First-principles data

compound	symmetry	functional	result	lab value
AuCd-type IrMo	-	DFT (r2SCAN)	volume 14.7 Å³/atom	volume 14.64 Å³/atom (diffraction)
NbCoLiSe4	P3m1	isotropic Eliashberg theory in PBEsol	superconducting temperature by isotropic Eliashberg theory 6.0 K	-
NbS2Cl2	C2/m	hybrid DFT (HSE06)	calculated band gap 2.43 eV	band gap 1.89 eV (single crystal, 298 K, indirect, optical absorption)
Ni12Lu2P7	P-6	DFT (r2SCAN)	volume 12.0 Å³/atom	-
Ca3RhC3N3	P63/m	hybrid DFT (HSE06)	calculated band gap 1.29 eV	-
Sr2MgWO6	I4/m	hybrid DFT (HSE06)	formation energy -2.80 eV/atom	-
PbLa3BiO8S3	Cc	HSE06 with spin-orbit coupling	excess of the least direct gap over the band gap with spin-orbit coupling in HSE06 0.00 eV	-
YSr2H7	Imm2	hybrid DFT (HSE06)	calculated band gap 1.28 eV	-
α-lithium gallate	-	evGW0	calculated band gap 7.16 eV	LiGaO2 (Pna21): band gap 5.2 eV
NaLi5Sn2	R3m	DFT (r2SCAN)	volume 19.9 Å³/atom	-
AuRbO	I4/mmm	hybrid DFT (HSE06)	volume 24.7 Å³/atom	-
Au2PbP2	Cmcm	DFT (r2SCAN)	density 10.41 g/cm³; cohesive energy 3.47 eV/atom; states at Fermi level 0.343 per eV per atom	-